Compound	Symmetry	Case	Method	Computed bandgap [eV]	measured
Ga3AlSb4	P-4m2	-	HSE06@PBE	0.9	-
hcp elemental lithium	P63/mmc	-	PBEsol	0.0	Li (bcc, Im-3m): band gap 0 eV (a metal, no gap)
delta-HAlO2	Pmn21	+1.5% biaxial strain in the (001) plane	GW (G0W0 from PBE)	8.5	-
ScAl2N3	P3m1	+2% uniaxial strain along [0001]	PBE	2.9	-
CoNiGe2	P4/mmm	-	PBEsol	0.0	-
In4As3Sb	I-42m	-	HSE06	0.3	-
RbScS2	R-3m	-	r²SCAN	2.1	-
rock-salt muriate of potash	-	-	GW (G0W0 from PBE)	8.1	band gap 8.5 eV